First-principles data

Crystal	Space group	Case	Theory	Remark	Result	experiment
trigonal Al3As2P	P-3m1	-	HSE06	-	computed band gap 0.00 eV	-
tetragonal Al5Ni2Ta	I4/mmm	at 6 GPa	HISS+SOC	-	density of states within about 0.2 eV of the Fermi level 0.181 states/eV per atom	-
Mn5ZnGa4	P4/mmm	+0.8% biaxial strain in the (001) plane	SOGGA11	-	magnetic moment 1.17 μB/atom	-
GeTe	I4/mmm	-	LDA	-	computed band gap 0.00 eV	GeTe (amorphous): optical gap 0.7 eV (amorphous)
tetragonal Ba6O2SiSn	P4/mmm	-	LDA	-	volume 29.9 Å³/atom	-
TlCdCrBr6	P312	-	PBEsol+DMFT	-	largest lasting moment of a d shell in the paramagnet 3.150 μB; largest instantaneous moment of a d shell 3.325 μB	-
monoclinic Ag2Se2SiTe2Zn	C2	-	PET-OMAD-S+D3(BJ) (machine-learned potential)	-	volume 25.2 Å³/atom	-
hexagonal LuNi5	P6/mmm	+2% uniaxial strain along [0001]	PBEsol	-	lattice constant a 4.737 Å; lattice constant c 3.974 Å; density 10.07 g/cm³; mean distance to the nearest neighbour 2.444 Å; shortest distance from Lu to its first shell of neighbours 2.735 Å; longest distance from Lu to its first shell of neighbours 3.092 Å	unstrained LuNi5 (P6/mmm): a = 4.832 Å
Yb2NiPdSb2	P-4m2	-	PBEsol	doubtful: the cells may be in different spin or electronic states, so their differences needn't come from the stated change	magnetic moment 0.10 μB/atom	-
triclinic GePt4	P-1	-	optPBE-vdW	-	density of states within about 0.2 eV of the Fermi level 0.635 states/eV per atom	-
rhombohedral Mo15Se19Sn2	R-3c	-1% biaxial strain in the (0001) plane	r2SCAN	-	energy relative to the unstrained cell 0.858 meV/atom; mean in-plane stress, positive in tension -0.600 GPa	-
Nb4W2RhCu	R-3m	-	PBEsol	-	volume 15.9 Å³/atom	-
orthorhombic AlIn4P3Sb2	Imm2	-	PET-MAD-S 1.6 (machine-learned potential)	without LO-TO splitting	highest zone-center phonon 367 cm-1	-
V2P	Pnma	-	AM05	doubtful: it includes the strain energy of another functional's geometry	formation energy -0.89 eV/atom	-
tetragonal Al3Ru4Ta	P4/mmm	-	PET-OMAD-S (machine-learned potential)	-	shear modulus (Hill average) 107.8 GPa; Young's modulus (Hill average) 277.4 GPa; elastic constant C11 367.6 GPa; elastic constant C12 129.8 GPa; elastic constant C13 150.4 GPa; elastic constant C33 354.1 GPa	-
MnCo3	P63/mmc	+2% biaxial strain in the (0001) plane	r2SCAN	doubtful	volume 11.9 Å³/atom	-
monoclinic MgSSeZn	P2/m	-	LDA	-	density of states within about 0.2 eV of the Fermi level 0.206 states/eV per atom	-
tetragonal O3ZnZr	I4/mcm	-	BLYP	-	computed smallest direct gap 0.701 eV	-
tetragonal CdNi6Ta	P4/mmm	-	PBEsol	-	density of states within about 0.2 eV of the Fermi level 0.867 states/eV per atom	-
cubic AgF6RuTl	F-43m	-	SOGGA11	-	spin polarisation near the Fermi level -100 %; largest spin moment on one atom 1.483 μB	-
monoclinic CdLi4N2	C2/m	+1.2% biaxial strain in the (0001) plane	MN15-L	-	onset of strong absorption (10 per μm) 2.173 eV; reflectance at 589 nm 29.34 %; refractive index at 589 nm 3.314; refractive index at 193 nm 1.369; extinction coefficient at 193 nm 1.128	-
BaYb2NiO5	Immm	+0.75% uniaxial strain along [001]	HLE17	4f moments left out	largest spin moment on one atom 1.574 μB	-
orthorhombic Ga4IrPtSr2	Amm2	+0.75% biaxial strain in the (001) plane	r2SCAN	-	volume 21.8 Å³/atom	-
tetragonal BiTiZr	P4/nmm	-	r2SCAN	-	lowest optical phonon at the zone centre (negative if imaginary) 28.76 cm⁻¹	-
orthorhombic Ga2GeTe	Aem2	-	PBEsol	-	energy relative to the I-42d order 17.94 meV/atom	-
Dy3Li3Si2Ge	P-62m	-	PBEsol	-	formation energy -0.63 eV/atom	-
Ba3AsClBr2	P4/mmm	-	r2SCAN	-	elastic Debye temperature 194.4 K	-
rhombohedral CSbZr6	R-3	-	r2SCAN	-	elastic constant C33 198.0 GPa; elastic constant C44 52.03 GPa; Poisson's ratio (Hill average) 0.285; longitudinal speed of sound in a polycrystal 5.262 km/s; transverse speed of sound in a polycrystal 2.885 km/s; elastic Debye temperature 347.1 K	-
cubic CrHf2Mn	Fm-3m	-1% uniaxial strain along [111]	LDA	-	density of states within about 0.2 eV of the Fermi level 1.383 states/eV per atom; mean Fermi velocity 3.377 10⁵ m/s; spin polarisation near the Fermi level -44.05 %; largest spin moment on one atom 1.428 μB; energy relative to the unstrained cell 0.757 meV/atom; uniaxial stress, positive in tension -1.380 GPa	-
monoclinic Cu2Se3Si	Cc	-	PBEsol	doubtful: it relaxed to a cell whose proportions differ from the given one's by over 8%	median energy of the optical transitions 2.975 eV; energy relative to the Imm2 order -5.117 meV/atom	-
hexagonal close-packed Sn	-	-	GFN1-xTB (tight binding)	-	bulk modulus 185 GPa	Sn (tetragonal, I41/amd): bulk modulus 55.4 GPa (298 K)
cubic AgCl6Rb2Rh	Fm-3m	-	SCAN	doubtful: it includes the strain energy of another functional's geometry	formation energy -1.41 eV/atom	-